Computed values

vdW-DF predicts that ZrSi2C3 in Imm2 (+3% uniaxial strain along [010], other dimensions held) has a calculated smallest direct gap of 0.666 eV.

rVV10 gives Ti₂HgCl₄ in C2/m (P = 0.5 GPa) a calculated smallest direct gap of 0.280 eV.

HSE predicts that GaAl₄P₂As₃ in I4̄m2 (under uniaxial strain of +0.75% in the [110] direction) has a calculated smallest direct gap of 2.225 eV.

HISS predicts that Al5C3N in P63mc (+0.5% uniaxial strain along [11-20]) has a calculated smallest direct gap of 2.911 eV.

HSE gives ScOF in F4̄3m a calculated smallest direct gap of 6.859 eV.

HSE predicts that Ba₂CaSe₃ in P3̄m1 has a calculated smallest direct gap of 3.244 eV.

LDA gives MgYNO in Pmc2₁ a calculated smallest direct gap of 1.447 eV.

SCAN gives LuScGe₂O₇ in C2 a calculated smallest direct gap of 4.626 eV.

In the lab, unstrained MoTe2 (P63/mmc) shows a smallest direct gap of 1.06 eV (spectroscopic ellipsometry). optB86b-vdW gives 2H-MoTe₂ in P6₃/mmc (under uniaxial strain of +2.25% in the [11̄00] direction) a calculated smallest direct gap of 0.939 eV.

rev-vdW-DF2 predicts that Li₂CdSnBr₆ in R3 (+1.5% biaxial (101̄0) strain at constant perpendicular cell length) has a calculated smallest direct gap of 2.551 eV.

Experimentally, KO4Cl (Pnma) has a band gap of 6.0 eV (approximate value). OFR2 gives KO₄Cl in I4̄2m a calculated smallest direct gap of 5.979 eV.

HSE gives AlIn₃P₃Sb in Pm (under uniaxial strain of -1.2% in the [100] direction) a calculated smallest direct gap of 0.975 eV, an energy relative to the unstrained cell of 0.745 meV/atom and a uniaxial stress, positive in tension of -0.736 GPa.

In the lab, BaSi2 (Pnma) shows a smallest direct gap of 1.39 eV (film, 500 nm, 295 K, direct absorption edge from photocurrent spectrum). HSE gives orthorhombic BaSi₂ in Pnma (under uniaxial strain of +1.5% in the [001] direction) a calculated smallest direct gap of 1.488 eV.

GLLB-SC predicts that SrS2 in I4/mcm (at 3 GPa) has a calculated smallest direct gap of 3.409 eV.

GGA-PBEsol predicts that In₃AlAs₄ in I4̄2m has a calculated smallest direct gap of 0.159 eV.

vdW-DF-cx gives 3R-MoS₂ in R3m (P = 4 GPa) a calculated smallest direct gap of 1.854 eV.

GGA-PBEsol gives MgLuNO in P4/mmm a calculated smallest direct gap of 0.734 eV.

DD-RSH-CAM predicts that MgCd₄SSe₄ in Imm2 has a calculated smallest direct gap of 2.328 eV.

HSE predicts that Zn₄AsPN₆ in Cm has a calculated smallest direct gap of 4.021 eV.

HISS+SOC gives Hg2ZnSSe2 in Imm2 a calculated smallest direct gap of 0.949 eV and a hole mass (harmonic mean over directions) of 0.190 m_e.

GGA-PBEsol predicts that In₃GaP₃As in Cm (under biaxial strain of +1.2% in the (001) plane) has a calculated smallest direct gap of 0.238 eV.

GGA-PBEsol gives Cd₂HgZnSe₃S in Pmm2 (under biaxial strain of -2.4% in the (001) plane) (remark: doubtful: the gap is so narrow that the bands may be crossed or inverted) a calculated smallest direct gap of 0.110 eV.

As measured, unstrained ZnS (8H, P63mc) has a band gap of 3.83 eV. r²SCAN predicts that 8H-ZnS (under biaxial strain of -3.6% in the (101̄0) plane) has a calculated smallest direct gap of 2.758 eV.

WC predicts that SnGeSeTe in R3m (under biaxial strain of +3% in the (0001) plane) has a calculated smallest direct gap of 0.475 eV.

DD-RSH-CAM predicts that Cu₂ZnCdV₂O₈ in C2/m (under biaxial strain of +1.5% in the (001) plane) has a calculated smallest direct gap of 3.768 eV.

HSE12s predicts that Sr₄GeS₅ in I4 (P = 2 GPa) has a calculated smallest direct gap of 3.377 eV.

DSH predicts that LiYTe2 in R-3m has a calculated smallest direct gap of 2.994 eV.

Experimentally, SiO2 (P42/mnm) has an optical gap of 8.75 eV (single crystal, 290 K, optical absorption threshold). DSH predicts that SiO₂ in I4/m has a calculated smallest direct gap of 10.94 eV.

HSE gives Ga₂AlSb₃ in P3m1 a calculated smallest direct gap of 0.797 eV.

HISS+SOC predicts that AuCuIn₂Te₄ in I4̄ has a calculated smallest direct gap of 0.718 eV and a hole mass (harmonic mean over directions) of 0.117 m_e.

HSE gives Pb5SSeTe3 in R3m a calculated smallest direct gap of 1.048 eV and a hole mass (harmonic mean over directions) of 0.133 m_e.

r²SCAN+D3(BJ) predicts that Mg3Zn2Se5 in I-4m2 has a calculated smallest direct gap of 2.643 eV.